Computed values

compound; symmetry; theory; result; expt.
tetragonal CaC₂; I4/mmm; r2SCAN+D3; "lattice constant a 3.842 Å; lattice constant c 6.375 Å"; a = 3.89, c = 6.38 Å (I, tetragonal)
monoclinic Ca₄PrO(BO₃)₃; Cm; revPBE; "lattice constant a 8.276 Å; lattice constant b 16.316 Å; lattice constant c 3.678 Å; cell angle β 101.51 degrees"; a = 8.135, b = 16.067, c = 3.602 Å (295 K, powder XRD, on the paper's own axes)
cubic Cr₂₃C₆; Fm3̄m; r²SCAN; lattice constant a 10.657 Å; a = 10.638 Å (cubic)
monoclinic KEuSiS₄; P2₁; revPBE+D3; "lattice constant a 6.429 Å; lattice constant b 6.423 Å; lattice constant c 8.627 Å; cell angle β 109.07 degrees"; -
CuAl2-type Fe₂B; -; r2SCAN0; "lattice constant a 5.266 Å; lattice constant c 4.185 Å"; a = 5.109, c = 4.249 Å (tetragonal I4/mcm, 0 K)
zero-dimensional perovskite Cs₄PbBr₆; R3̄c; GGA-PBE; "lattice constant a 14.068 Å; lattice constant c 17.565 Å"; a = 13.722, c = 17.299 Å (293 K, diffraction)
orthorhombic I; -; revPBE+D3; "lattice constant a 7.148 Å; lattice constant b 4.482 Å; lattice constant c 9.638 Å"; a = 7.258, b = 4.783, c = 9.824 Å (293 K, selected crystallographic value, on the paper's own axes)
β-Na₂S₂; -; HSE; "lattice constant a 4.479 Å; lattice constant c 10.276 Å"; a = 4.494, c = 10.228 Å (β, Li2O2 type, X-ray diffraction)
TeCl4; C2/c; LAK; "lattice constant a 16.902 Å; lattice constant b 10.526 Å; lattice constant c 15.119 Å; cell angle β 116.75 degrees"; -
rock-salt HfC; -; BEEF-vdW; lattice constant a 4.654 Å; a = 4.641 Å
stannite-type Cu₂ZnGeSe₄; -; vdW-DF3-opt2; "lattice constant a 5.609 Å; lattice constant c 11.231 Å"; a = 5.61, c = 11.046 Å (diffraction)
hexagonal CuSe; -; GGA-PBE; "lattice constant a 4.030 Å; lattice constant c 17.558 Å"; a = 3.94, c = 17.25 Å (covellite type (B18))
hexagonal Gd₅Si₃; P6₃/mcm; r²SCAN; "lattice constant a 8.615 Å; lattice constant c 6.364 Å"; a = 8.51, c = 6.39 Å (Mn5Si3 type)
A-type Ce₂O₃; -; HSE; "lattice constant a 3.863 Å; lattice constant c 6.099 Å"; a = 3.892, c = 6.059 Å (trigonal A-type sesquioxide, 300 K, neutron powder diffraction)
antifluorite Rb2S; Fm-3m; revPBE+D3; lattice constant a 7.759 Å; a = 7.65 Å
orthorhombic Cs₂ZnSn₃Se₈; P2₁2₁2₁; vdW-DF3-opt2; "lattice constant a 7.816 Å; lattice constant b 12.450 Å; lattice constant c 18.416 Å"; a = 7.815, b = 12.653, c = 18.375 Å (293 K, diffraction, on the paper's own axes)
wolframite-type MgMoO₄; -; r2SCAN0; "lattice constant a 4.662 Å; lattice constant b 5.656 Å; lattice constant c 4.849 Å; cell angle β 90.01 degrees"; -
monoclinic NaCeP₂Se₆; P2₁/c; vdW-DF-cx; "lattice constant a 12.029 Å; lattice constant b 7.655 Å; lattice constant c 11.602 Å; cell angle β 111.57 degrees"; -
ScNi; Pm-3m; HSEsol; lattice constant a 3.120 Å; a = 3.171 Å (polycrystal, X-ray diffraction)
bertrandite Be₄Si₂O₇(OH)₂; -; BLYP; "lattice constant a 8.849 Å; lattice constant b 15.624 Å; lattice constant c 4.653 Å"; a = 8.713, b = 15.268, c = 4.568 Å (diffraction, on the paper's own axes)
tetragonal Hf₂Au; I4/mmm; optB88-vdW; "lattice constant a 3.240 Å; lattice constant c 11.638 Å"; a = 3.231, c = 11.606 Å (C11b)
pyrochlore La₂Hf₂O₇; Fd3̄m; GGA-PBE; lattice constant a 10.832 Å; a = 10.77 Å (pyrochlore)
rock-salt KCl; -; r2SCAN0; lattice constant a 6.291 Å; a = 6.29 Å (300 K)
orthorhombic Ag₂GeS₃; Cmc2₁; r2SCAN-L; "lattice constant a 11.812 Å; lattice constant b 7.106 Å; lattice constant c 6.465 Å"; a = 11.788, b = 7.075, c = 6.343 Å (300 K, synchrotron powder XRD, on the paper's own axes)
NaCl-type AgF; -; vdW-DF3-opt2; lattice constant a 4.936 Å; a = 4.92 Å (rocksalt, 298 K)
delafossite CoPdO2; R-3m; r2SCAN0; "lattice constant a 2.811 Å; lattice constant c 17.603 Å"; a = 2.83, c = 17.743 Å (delafossite)
rock-salt CaTe; -; HSE; lattice constant a 6.381 Å; a = 6.356 Å (NaCl type, 298 K)
monoclinic RbBa₂P₅O₁₅; Pc; vdW-DF2; "lattice constant a 8.863 Å; lattice constant b 7.451 Å; lattice constant c 14.124 Å; cell angle β 128.39 degrees"; -
AlB2-type TaB2; P6/mmm; PBE0; "lattice constant a 3.093 Å; lattice constant c 3.280 Å"; a = 3.088 Å (AlB2 type, X-ray diffraction)
CoP; Pnma; OFR2; "lattice constant a 5.026 Å; lattice constant b 3.252 Å; lattice constant c 5.499 Å"; a = 5.076, b = 3.281, c = 5.599 Å (diffraction, on the paper's own axes)
trigonal CaMg₂Bi₂; P3̄m1; AM05; "lattice constant a 4.747 Å; lattice constant c 7.602 Å"; a = 4.724, c = 7.651 Å (173 K, diffraction)
monoclinic KZn₄(BO₃)₃; P2/c; MS2; "lattice constant a 6.897 Å; lattice constant b 4.984 Å; lattice constant c 12.535 Å; cell angle β 93.38 degrees"; -